r²SCAN+rVV10 predicts that HfTe5 (Cmcm) has an atomic volume of 33.6 Å³/atom. In experiments on it, the volume is 32.95 Å³/atom (diffraction).
r²SCAN predicts that InF3 (Pm-3m) has an atomic volume of 17.7 Å³/atom. When InF3 (R-3c) is measured, the volume is 15.19 Å³/atom (diffraction).
r²SCAN+rVV10 gives Cr2Se2BrCl (Pmm2) an atomic volume of 22.5 Å³/atom.
HSE06+D3 predicts that sodium zinc antimonide (Pnma) has an atomic volume of 21.9 Å³/atom. Measurements on NaZnSb (P4/nmm) find a volume of 24.61 Å³/atom (diffraction).